La3SnO2 (I4/mmm)
functional: DFT (r2SCAN)
length of lattice vector a: 4.826 angstrom
c lattice constant: 12.24 angstrom

HfRu3C (Pm-3m)
functional: DFT (r2SCAN)
length of lattice vector a: 4.060 angstrom

Ca3Ni2Sn4 (C2/m), Ga_Sn (9-fold site), 1 in 16
functional: DFT (r2SCAN)
length of lattice vector a: 11.17 angstrom
b-axis length: 4.542 angstrom
c lattice constant: 8.662 angstrom
average nearest-neighbor distance at the doped site: 2.315 angstrom
volumetric strain based on volume per atom: -1.074 %

Ba2DySbO6 (Fm-3m)
functional: DFT-PBEsol
length of lattice vector a: 8.411 angstrom
lab value: a = 8.425 Å (neutron powder diffraction)

TaWMo2C4 (P3m1)
functional: DFT (r2SCAN)
length of lattice vector a: 2.940 angstrom
c lattice constant: 11.35 angstrom
density: 11.81 g cm⁻³
mean distance to the closest neighbouring atom: 2.196 angstrom
minimum interatomic distance: 2.176 angstrom

Ir2Ni3Cu3Al8 (P4mm), Ag_Cu (next to 8 Al, 1 Cu and 5 Ir), 1 in 6
functional: DFT (r2SCAN)
length of lattice vector a: 4.154 angstrom
c lattice constant: 11.92 angstrom
mean dopant–neighbour distance over the 14 closest atoms: 2.793 angstrom
volumetric strain based on volume per atom: 1.338 %

Ti2NbMo5 (I4/mmm), Zr_Nb, 1 in 4
functional: DFT (r2SCAN)
length of lattice vector a: 6.347 angstrom
c lattice constant: 6.336 angstrom
mean dopant–neighbour distance over the 8 closest atoms: 2.783 angstrom
volumetric strain based on volume per atom: 0.631 %

Nb5BGe3 (P63/mcm)
functional: DFT (r2SCAN)
length of lattice vector a: 7.739 angstrom
c lattice constant: 5.333 angstrom

D022 NbPd3 (I4/mmm), Ge substituting for Pd (site 1 of 2), 3.7% Ge
functional: DFT (r2SCAN)
length of lattice vector a: 3.900 angstrom
c lattice constant: 8.039 angstrom
mean dopant–neighbour distance over the 12 closest atoms: 2.806 angstrom
volumetric strain based on volume per atom: 0.121 %

Ru2AgCu3 (Amm2)
functional: DFT (r2SCAN)
length of lattice vector a: 4.453 angstrom
b-axis length: 2.514 angstrom
c lattice constant: 14.35 angstrom
density: 10.35 g cm⁻³
mean distance to the closest neighbouring atom: 2.514 angstrom
minimum interatomic distance: 2.514 angstrom

wurtzite BP (P63mc), Ni_B, 1 in 36
functional: DFT (r2SCAN)
length of lattice vector a: 3.195 angstrom
c lattice constant: 5.333 angstrom
mean dopant–neighbour distance over the 4 closest atoms: 2.106 angstrom
volumetric strain based on volume per atom: 0.926 %

Sr2Pt3Al4Ge (P-4m2), In_Ge, 1 in 4
functional: DFT (r2SCAN)
length of lattice vector a: 4.396 angstrom
c lattice constant: 10.44 angstrom
mean dopant–neighbour distance over the 4 closest atoms: 2.706 angstrom
volumetric strain based on volume per atom: 1.006 %

Zr2N2Se (P63/mmc)
functional: DFT (r2SCAN)
length of lattice vector a: 3.655 angstrom
c lattice constant: 13.26 angstrom
density: 6.269 g cm⁻³
mean distance to the closest neighbouring atom: 2.306 angstrom
mean bond length at the Se site for 12-fold coordination: 3.071 angstrom
lab value: a = 3.64, c = 13.164 Å

SnTeS4 (C2/m)
functional: HSE06+D3
length of lattice vector a: 12.43 angstrom
b-axis length: 3.705 angstrom
c lattice constant: 6.445 angstrom
density: 4.253 g cm⁻³
mean distance to the closest neighbouring atom: 2.579 angstrom
lattice angle β of the conventional cell: 99.88 deg

CaNiAgGe (P4/nmm), Ga substituting for Ge, 1 in 8
functional: DFT (r2SCAN)
length of lattice vector a: 3.977 angstrom
c lattice constant: 10.02 angstrom
mean dopant–neighbour distance over the 4 closest atoms: 2.350 angstrom
volumetric strain based on volume per atom: 0.131 %

Y4SiSb2 (I-42d), Bi_Sb, 1 in 8
functional: DFT (r2SCAN)
length of lattice vector a: 8.988 angstrom
c lattice constant: 9.296 angstrom
mean dopant–neighbour distance over the 8 closest atoms: 3.218 angstrom
volumetric strain based on volume per atom: 0.521 %

Ge (P-3m1)
functional: DFT (r2SCAN)
remark: doubtful: the cell may not be fully relaxed
length of lattice vector a: 3.988 angstrom
c lattice constant: 6.589 angstrom

MgLaCu2Si2 (C2/m), Pt_Cu, 1 in 8
functional: DFT (r2SCAN)
length of lattice vector a: 7.203 angstrom
b-axis length: 4.158 angstrom
c lattice constant: 7.168 angstrom
mean dopant–neighbour distance over the 7 closest atoms: 2.589 angstrom
volumetric strain based on volume per atom: 0.754 %

Co2B (I4/mcm), Sb substituting for Co, 1 in 16
functional: DFT (r2SCAN)
length of lattice vector a: 5.020 angstrom
c lattice constant: 4.266 angstrom
mean dopant–neighbour distance over the 15 closest atoms: 2.556 angstrom
volumetric strain based on volume per atom: 4.151 %

HfAuIn (I4/mmm)
functional: DFT (r2SCAN)
length of lattice vector a: 3.404 angstrom
c lattice constant: 22.55 angstrom

LaGe (Pnma), Ga_Ge, 12.5% Ga
functional: DFT (r2SCAN)
length of lattice vector a: 8.530 angstrom
b-axis length: 4.152 angstrom
c lattice constant: 6.123 angstrom
mean dopant–neighbour distance over the 2 closest atoms: 2.643 angstrom
volumetric strain based on volume per atom: 0.365 %

Ca4Hf4O11 (Pm), Nb_Hf (6-fold site), 1 in 8
functional: hybrid DFT (HSE06)
length of lattice vector a: 5.585 angstrom
b-axis length: 7.968 angstrom
c lattice constant: 5.704 angstrom
mean dopant–neighbour distance over the 6 closest atoms: 2.055 angstrom
volumetric strain based on volume per atom: -0.530 %

rutile PbO2, Rh_Pb, 1 in 8
functional: DFT (r2SCAN)
length of lattice vector a: 4.917 angstrom
c lattice constant: 3.382 angstrom
mean dopant–neighbour distance over the 6 closest atoms: 2.002 angstrom
volumetric strain based on volume per atom: -3.379 %

Cu2ZnO4 (R3m), Al_Zn (6-fold site), 1 in 4
functional: DFT (r2SCAN)
length of lattice vector a: 5.852 angstrom
c lattice constant: 14.12 angstrom
mean dopant–neighbour distance over the 6 closest atoms: 1.904 angstrom
volumetric strain based on volume per atom: -1.522 %